Simulation summary

Q: What does PBEsol give for BaSrTi$_{2}$O$_{6}$ in Fm$\bar{3}$m?
A: The cell volume per atom is 12.3 Å³ per atom.

Task: estimate the MACE-MPA-0 (machine-learned potential) result for PtNi$_{3}$Pb$_{4}$ in R3m.
Answer: cell volume per atom 19.9 Å³ per atom

Q: What does RPBE give for vacancy-ordered double perovskite Cs$_{2}$HfI$_{6}$ (+3% equibiaxial strain in (110))?
A: The cell volume per atom is 58.8 Å³ per atom.
Experiment gives unstrained Cs2HfI6 (Fm-3m) a volume of 43.46 Å³/atom (diffraction).

Task: estimate the PBE+D3(BJ) result for AlB$_{3}$N$_{3}$Sb in Pmm2.
Answer: cell volume per atom 18.1 Å³ per atom

Q: What does PBE give for HfZrO$_{4}$ in Pc?
A: The cell volume per atom is 11.5 Å³ per atom.

Task: estimate the Stillinger-Weber (force field) result for Cd$_{5}$ZnSSe$_{5}$ in Pm (uniaxial strain ε = +3.6% along [010]).
Answer: cell volume per atom 26.7 Å³ per atom

Q: What does MACE-MPA-0 (machine-learned potential) give for Ti$_{2}$Nb$_{5}$ in C2/m (-2% equibiaxial strain in (001))?
A: The cell volume per atom is 17.8 Å³ per atom.

Task: estimate the PET-MAD-S 1.6 (machine-learned potential) result for zinc-blende SiGe in F-43m (-0.75% biaxial strain in the (001) plane).
Answer: cell volume per atom 21.2 Å³ per atom

Task: estimate the MACE-MPA-0 (machine-learned potential) result for K$_{4}$CrPtF$_{12}$ in R$\bar{3}$m.
Answer: cell volume per atom 17.6 Å³ per atom

Task: estimate the CHGNet 0.3.0 (machine-learned potential) result for orthorhombic ZnSiN$_{2}$.
Answer: cell volume per atom 10.6 Å³ per atom

Task: estimate the SevenNet-0 (machine-learned potential) result for Zn2Hg2SeSTe2 in Pmm2, #25.
Answer: cell volume per atom 29.1 Å³ per atom

Task: estimate the PBEsol result for Cr in Im$\bar{3}$m (at p = 3 GPa).
Answer: cell volume per atom 11.0 Å³ per atom
In experiments on Cr (Im-3m) at ambient pressure, the volume is 11.99 Å³/atom (diffraction).

Task: estimate the PET-MAD-S 1.6+D3(BJ) (machine-learned potential) result for LaAgSeTe in R3m (at p = 2 GPa) (remark: doubtful: the cells may differ in a second way, such as a distortion that only some of them made, so their differences needn't come from the stated change).
Answer: cell volume per atom 27.6 Å³ per atom

Task: estimate the SevenNet-0 (machine-learned potential) result for SnWO$_{5}$ in Pm (+0.75% equibiaxial strain in (001)).
Answer: cell volume per atom 14.5 Å³ per atom

Task: estimate the PET-MAD-S 1.6 (machine-learned potential) result for cubic PbTiO$_{3}$.
Answer: cell volume per atom 12.2 Å³ per atom
Measurements on PbTiO3 (P4mm) find a volume of 12.66 Å³/atom (90 K, diffraction).

Task: estimate the PBE result for FeAl in Pm-3m.
Answer: cell volume per atom 12.0 Å³ per atom
Experiment gives it a volume of 12.32 Å³/atom (diffraction).

Task: estimate the PBEsol result for MgCdTe$_{2}$ in P3m1 (-1.5% equibiaxial strain in (0001)).
Answer: cell volume per atom 33.2 Å³ per atom

Task: estimate the Stillinger-Weber (force field) result for Hg3SSeTe in P3m1, #156.
Answer: cell volume per atom 28.7 Å³ per atom

Task: estimate the MEAM (force field) result for wurtzite AlN (at p = 5 GPa).
Answer: cell volume per atom 10.2 Å³ per atom
When AlN (P63mc) at ambient pressure is measured, the volume is 10.43 Å³/atom (diffraction).

Q: What does PBE give for AuCu2Sn in Amm2 (-0.5% biaxial strain in the (001) plane)?
A: The cell volume per atom is 16.5 Å³ per atom.

Q: What does rVV10 give for Ge4SSe2Te in Pm ((001) biaxial strain, ε = -0.5%)?
A: The cell volume per atom is 25.5 Å³ per atom.

Q: What does MACE-MPA-0 (machine-learned potential) give for ZnFeO$_{2}$ in P4/mmm?
A: The cell volume per atom is 11.2 Å³ per atom.

Task: estimate the PBE result for Zn$_{5}$In in R32.
Answer: cell volume per atom 17.9 Å³ per atom

Q: What does PET-MAD-S 1.6 (machine-learned potential) give for AgYS$_{2}$ in R$\bar{3}$m?
A: The cell volume per atom is 21.5 Å³ per atom.